DFT results

When rock-salt MgS (Fm-3m) is calculated with DFT-PBEsol, the elastic constant C44 is 54.22 GPa, the Poisson's ratio (Hill average) is 0.216, the longitudinal speed of sound in a polycrystal is 7.503 km/s, the transverse speed of sound in a polycrystal is 4.517 km/s and the elastic Debye temperature is 574.2 K. Measurements on NbC (Fm-3m) find a C44 of 150 GPa (rock salt, single crystal) and a Poisson's ratio of 0.22 (298 K). When rock-salt NbC (Fm-3m) is calculated with DFT-PBEsol, the elastic constant C44 is 170.3 GPa, the Drude plasma energy (mean over directions) is 7.574 eV, the resistivity times mean free path, ρλ (mean over directions) is 7.095 10⁻¹⁶ Ω m², the Poisson's ratio (Hill average) is 0.229, the longitudinal speed of sound in a polycrystal is 8.751 km/s and the transverse speed of sound in a polycrystal is 5.189 km/s. We ran DFT-PBEsol on rhombohedral NaN3 and found that its elastic constant C44 is -0.98 GPa. We ran PET-OMat-S (machine-learned potential) on Ga2AlP2As (I-4m2) and found that its elastic constant C44 is 57.49 GPa, its Poisson's ratio (Hill average) is 0.243, its Vickers hardness (empirical estimate) is 6.755 GPa, its longitudinal speed of sound in a polycrystal is 5.847 km/s, its transverse speed of sound in a polycrystal is 3.407 km/s and its elastic Debye temperature is 402.9 K. We ran PET-OMat-S (machine-learned potential) on rhombohedral SnGeSSe (R3m) and found that its elastic constant C44 is 27.47 GPa, its Poisson's ratio (Hill average) is 0.246, its longitudinal speed of sound in a polycrystal is 3.494 km/s, its transverse speed of sound in a polycrystal is 2.027 km/s and its elastic Debye temperature is 229.9 K. When Ir3Ag (P4/mmm) is calculated with PET-OMAD-S (machine-learned potential), the elastic constant C44 is 112.5 GPa, the Poisson's ratio (Hill average) is 0.284, the longitudinal speed of sound in a polycrystal is 4.713 km/s, the transverse speed of sound in a polycrystal is 2.589 km/s and the elastic Debye temperature is 350.8 K. When Ga4As3Sb (P3m1) is calculated with DFT-PBEsol, the elastic constant C44 is 30.87 GPa, the Poisson's ratio (Hill average) is 0.254, the Vickers hardness (empirical estimate) is 5.619 GPa, the longitudinal speed of sound in a polycrystal is 4.581 km/s, the transverse speed of sound in a polycrystal is 2.629 km/s and the elastic Debye temperature is 300.9 K. We ran PET-OMAD-S (machine-learned potential) on tetragonal Cd2BeSe3 (I-4m2) and found that its elastic constant C44 is 25.80 GPa, its Poisson's ratio (Hill average) is 0.339, its longitudinal speed of sound in a polycrystal is 3.968 km/s, its transverse speed of sound in a polycrystal is 1.959 km/s and its elastic Debye temperature is 227.1 K. We ran DFT (LDA) on InBNP (P3m1) and found that its elastic constant C44 is 53.00 GPa, its Poisson's ratio (Hill average) is 0.263, its longitudinal speed of sound in a polycrystal is 6.923 km/s, its transverse speed of sound in a polycrystal is 3.925 km/s and its elastic Debye temperature is 548.1 K. We ran DFT (LDA) on cubic ScNi2Ga (Fm-3m) and found that its elastic constant C44 is 79.08 GPa, its Poisson's ratio (Hill average) is 0.343, its longitudinal speed of sound in a polycrystal is 5.636 km/s, its transverse speed of sound in a polycrystal is 2.756 km/s and its elastic Debye temperature is 394.4 K. When ZrSiO4 (phase not stated) is measured, the Poisson's ratio is 0.25 (298 K). When ZrSiO4 (zircon, metamict) is measured, the longitudinal speed of sound is 8.308 km/s (single crystal, 298 K, metamict (radiation-damaged), Hill average from single-crystal elastic constants, ultrasonic pulse), the transverse speed of sound is 4.479 km/s (single crystal, 298 K, metamict (radiation-damaged), Hill average from single-crystal elastic constants, ultrasonic pulse) and the Debye temperature is 607.5 K (single crystal, 298 K, from elastic constants, metamict (radiation-damaged), another sample, Hill average, ultrasonic pulse). We ran PET-OMAD-S (machine-learned potential) on reidite (ZrSiO4) and found that its elastic constant C44 is 91.39 GPa, its Poisson's ratio (Hill average) is 0.303, its longitudinal speed of sound in a polycrystal is 8.530 km/s, its transverse speed of sound in a polycrystal is 4.536 km/s and its elastic Debye temperature is 705.7 K. We ran DFT-PBE on fluorite-type PtGa2 and found that its elastic constant C44 is 27.62 GPa, its Poisson's ratio (Hill average) is 0.406, its longitudinal speed of sound in a polycrystal is 3.681 km/s, its transverse speed of sound in a polycrystal is 1.465 km/s and its elastic Debye temperature is 188.2 K. Experimentally, SrSi2 (P4332) has a Debye temperature of 380 K (polycrystal, from elastic constants, quoted from Hashimoto et al.). We ran PET-OMAD-S (machine-learned potential) on beta-SrSi2 (I41/amd) and found that its elastic constant C44 is 38.56 GPa, its Poisson's ratio (Hill average) is 0.220, its longitudinal speed of sound in a polycrystal is 5.401 km/s, its transverse speed of sound in a polycrystal is 3.237 km/s and its elastic Debye temperature is 380.4 K. We ran PET-OMAD-S (machine-learned potential) on rhombohedral Sr2NI (R-3m) and found that its elastic constant C44 is 21.48 GPa, its Poisson's ratio (Hill average) is 0.248, its longitudinal speed of sound in a polycrystal is 3.950 km/s, its transverse speed of sound in a polycrystal is 2.286 km/s and its elastic Debye temperature is 254.9 K. When ZnO (P63mc) at ambient pressure is measured, the Poisson's ratio is 0.351 (ceramic, 298 K, 0.5% porosity) and the transverse speed of sound is 2.945 km/s (300 K). When ZnO (wurtzite, P63mc) at ambient pressure is measured, the Debye temperature is 400 K (300 K). When ZnO (zincite, P63mc) at ambient pressure is measured, the longitudinal speed of sound is 6.4 km/s. We ran DFT-PBEsol on ZnO (F-43m) (at 3 GPa) and found that its elastic constant C44 is 59.93 GPa, its Poisson's ratio (Hill average) is 0.395, its longitudinal speed of sound in a polycrystal is 5.970 km/s, its transverse speed of sound in a polycrystal is 2.487 km/s and its elastic Debye temperature is 370.4 K. We ran Stillinger-Weber (force field) on trigonal HgZnS2 (P3m1) and found that its elastic constant C44 is 22.89 GPa, its Poisson's ratio (Hill average) is 0.354, its longitudinal speed of sound in a polycrystal is 4.497 km/s, its transverse speed of sound in a polycrystal is 2.138 km/s and its elastic Debye temperature is 254.4 K.